Within r2SCAN+rVV10, MnFePtCo in Pmmm, orthorhombic (remark: doubtful: the average over energy may be far from the value at the Fermi level itself, and can even change the other way) is found to have a DOS near E_F (about ±0.4 eV) of 0.794 states/eV per atom. Ba₄ScSbTa₂O₁₂ in P4/mmm, tetragonal (+1% uniaxial strain along [110]) was studied in r2SCAN meta-GGA, where its DOS near E_F (about ±0.4 eV) equals 0.127 states/eV per atom. Within PBE+SOC, SrScCu₁₀ in P6/mmm, hexagonal (at 8 GPa) is found to have a DOS near E_F (about ±0.4 eV) of 0.482 states/eV per atom. MgMn4S6 in R-3 was studied in WC, where its DOS near E_F (about ±0.4 eV) equals 0.568 states/eV per atom, its near-E_F spin polarization equals -2.19 % and its maximum local spin moment equals 3.152 μ_B. GeSi₅C₅Sn in Pm, monoclinic was studied in MS2, where its DOS near E_F (about ±0.4 eV) equals 0.103 states/eV per atom. HfZrS₃O in Amm2, orthorhombic was studied in PW91, where its DOS near E_F (about ±0.4 eV) equals 0.072 states/eV per atom. VNb2TaSe8 in Cmmm was studied in GGA-PBE, where its DOS near E_F (about ±0.4 eV) equals 0.630 states/eV per atom and its near-E_F spin polarization equals 15.24 %. Within optB88-vdW, GePtS₂Se₂ in P3m1, trigonal is found to have a DOS near E_F (about ±0.4 eV) of 0.190 states/eV per atom. VMnNiSi in I4̄m2, tetragonal (at 16 GPa) was studied in GGA-PBE (remark: doubtful), where its DOS near E_F (about ±0.4 eV) equals 1.124 states/eV per atom, its maximum local spin moment equals 0.002 μ_B and its near-E_F spin polarization equals 11.49 %. SnW₂MoS₈ in P3m1, trigonal (-3% uniaxial strain along [11-20], other dimensions held) was studied in rev-vdW-DF2, where its DOS near E_F (about ±0.4 eV) equals 0.089 states/eV per atom. Within GGA-PBEsol, Nb3HfO8 in C222 (remark: doubtful) is found to have a DOS near E_F (about ±0.4 eV) of 0.391 states/eV per atom. W₄Mo₃N₇ in P3m1, trigonal was studied in GGA-PBEsol, where its DOS near E_F (about ±0.4 eV) equals 0.528 states/eV per atom and its total energy with respect to the P6̄m2 configuration with 21% unlike-atom pairs equals 5.068 meV atom⁻¹. Hf₂Ti₃MoN₆ in Cm, monoclinic was studied in GGA-PBEsol, where its DOS near E_F (about ±0.4 eV) equals 0.409 states/eV per atom. Within GGA-PBE, rutile WO₂ in P4₂/mnm, tetragonal (remark: doubtful) is found to have a DOS near E_F (about ±0.4 eV) of 0.263 states/eV per atom. PdSe₂ in Pa3̄, cubic was studied in GGA-PBE, where its DOS near E_F (about ±0.4 eV) equals 0.562 states/eV per atom. Li13Sn5 in P-3m1 was studied in GGA-PBE, where its DOS near E_F (about ±0.4 eV) equals 0.183 states/eV per atom. Within GGA-PBE, K3Ta2NbS9 in P4/mmm is found to have a DOS near E_F (about ±0.4 eV) of 0.314 states/eV per atom. Ti₃C₂Ge in P6₃/mmc, hexagonal (+1.5% biaxial strain in the (0001) plane, other dimensions held) was studied in GGA-PBEsol, where its DOS near E_F (about ±0.4 eV) equals 0.312 states/eV per atom, its E(ε) − E(0) equals 7.766 meV atom⁻¹ and its average in-plane normal stress (+ tensile, − compressive) equals 6.711 GPa. Within PW91, Be₂Ru in P6₃/mmc, hexagonal is found to have a DOS near E_F (about ±0.4 eV) of 0.626 states/eV per atom. WTe2 in Pmn21 was studied in rVV10, where its DOS near E_F (about ±0.4 eV) equals 0.282 states/eV per atom. Within WC, Ti₃VO₈ in C2/m, monoclinic (remark: doubtful) is found to have a DOS near E_F (about ±0.4 eV) of 0.283 states/eV per atom and a near-E_F spin polarization of 84.98 %. Within GGA-PBEsol, LiMnSeTe in Cm, monoclinic (-3% uniaxial strain along [100]) is found to have a DOS near E_F (about ±0.4 eV) of 0.289 states/eV per atom, a maximum local spin moment of 3.859 μ_B and a stress along the uniaxial loading direction (positive for tension) of -1.046 GPa. Ti₅NbC₃N₃ in Cm, monoclinic (-2.4% uniaxial strain along [100], other dimensions held) was studied in r2SCAN meta-GGA, where its DOS near E_F (about ±0.4 eV) equals 0.316 states/eV per atom, its E(ε) − E(0) equals 10.44 meV atom⁻¹ and its stress along the uniaxial loading direction (positive for tension) equals -13.63 GPa. HfSnSe₄ in Imma, orthorhombic was studied in GGA-PBE, where its DOS near E_F (about ±0.4 eV) equals 0.226 states/eV per atom. Within GGA-PBEsol, Fe7Co5Ni2 in P2/m (+2% biaxial strain in the (001) plane) is found to have a DOS near E_F (about ±0.4 eV) of 0.940 states/eV per atom, a near-E_F spin polarization of -65.11 %, a maximum local spin moment of 2.728 μ_B and an average in-plane normal stress (+ tensile, − compressive) of 5.642 GPa. La₂MoAl₈ in P4/mmm, tetragonal was studied in r2SCAN+rVV10, where its DOS near E_F (about ±0.4 eV) equals 0.554 states/eV per atom. Within PBE+D3(BJ), YAlB2N4 in P3m1 is found to have a DOS near E_F (about ±0.4 eV) of 0.329 states/eV per atom. Within GGA-PBEsol, HfTaMoC3 in P-3m1 (at 10 GPa) is found to have a DOS near E_F (about ±0.4 eV) of 0.336 states/eV per atom. Within MS2, TaNbC in P3m1, trigonal (P3m1 order with 17% unlike pairs) is found to have a DOS near E_F (about ±0.4 eV) of 0.332 states/eV per atom. HfTi₂VS₈ in Pmmm, orthorhombic (+1% biaxial strain in the (100) plane) was studied in GGA-PBE (remark: doubtful: the average over energy may be far from the value at the Fermi level itself, and can even change the other way), where its DOS near E_F (about ±0.4 eV) equals 0.374 states/eV per atom and its near-E_F spin polarization equals 53.15 %. Within SCAN, YMn₆Sn₆ in P6/mmm, hexagonal (+2.4% uniaxial strain along [0001], other dimensions held) is found to have a DOS near E_F (about ±0.4 eV) of 0.707 states/eV per atom, a near-E_F spin polarization of -41.65 % and a maximum local spin moment of 3.353 μ_B. As measured, unstrained YMn6Sn6 (P6/mmm) has an ordered moment of 1.95 μB (single crystal, for Mn, 1.5 K, single-crystal neutron diffraction). Re₂WMoTe₈ in Pm, monoclinic was studied in optB88-vdW, where its DOS near E_F (about ±0.4 eV) equals 0.405 states/eV per atom.